DFT results

According to PET-OMAD-S (machine-learned potential), AlB₇As₈ (P6̄m2) (remark: doubtful: it includes the strain energy of another functional's geometry) has a formation energy of 0.6 eV per atom.

At the SevenNet-l3i5 (machine-learned potential) level, Pd₂Fe₃ (P4/mmm) shows a lowest optical phonon at the zone centre (negative if imaginary) of 39.69 cm⁻¹.

At the LDA level, TiWSi₂ (Pmc2₁) (+3% biaxial strain in the (001) plane) shows a density of states within about 0.2 eV of the Fermi level of 0.709 states/eV per atom.

According to PBEsol, LiLu2Pt (Fm-3m) has a density of states within about 0.2 eV of the Fermi level of 0.705 states/eV per atom and a mean Fermi velocity of 3.170 10⁵ m/s.

At the PBEsol+U level, FeBi₂ScO₆ (R3) (+2.25% biaxial strain in the (0001) plane) (remark: not the ground state) shows a largest spin moment on one atom of 4.236 μB.

At the PBEsol level, Pb2SnTiO6 (P4mm) shows an electron effective mass of 0.49 electron masses.

According to rVV10, Ge3S4Se2 (P-3m1) has a formation energy of -0.2 eV per atom.

At the PBEsol level, Sn₃CuZr₅ (P6₃/mcm) (-1.5% uniaxial strain along [0001]) shows a volume of 20 Å³ per atom.

At the PBEsol level, ordered Zr₂Ta₀.₅Nb₀.₅MoN₄ (Fmm2) (+1% biaxial strain in the (001) plane) shows a density of states within about 0.4 eV of the Fermi level of 0.345 states/eV per atom, an energy relative to the unstrained cell of 3.958 meV/atom and a mean in-plane stress, positive in tension of 5.964 GPa.

At the LDA level, rocksalt PbTe shows a volume of 32 Å³ per atom. In experiments on it, the volume is 29.18 Å³/atom (diffraction).

At the PBEsol level, ordered CdS₀.₇₅Se₀.₂₅ (R3̄m) (remark: doubtful) shows a density of states within about 0.2 eV of the Fermi level of 0.092 states/eV per atom.

At the PET-OMat-S (machine-learned potential) level, Ge11C (P3m1) (-0.8% biaxial strain in the (0001) plane) shows a volume of 22 Å³ per atom.

At the r2SCAN level, cubic RuCaO₃ (Pm3̄m) shows a volume of 12 Å³ per atom. In the lab, RuCaO3 (Pnma) shows a volume of 11.29 Å³/atom (diffraction).

According to PBEsol, MoTaN₂ (P3̄m1) has a volume of 10 Å³ per atom.

According to PBE+U, CoZnNaF₆ (P4₂nm) has a lattice constant a of 4.844 Å and a lattice constant c of 9.627 Å.

According to PBE, ScNbFe4 (P-6m2) (at 7.5 GPa) has a density of states within about 0.4 eV of the Fermi level of 1.074 states/eV per atom, a spin polarisation near the Fermi level of -5.63 % and a largest spin moment on one atom of 1.609 μB.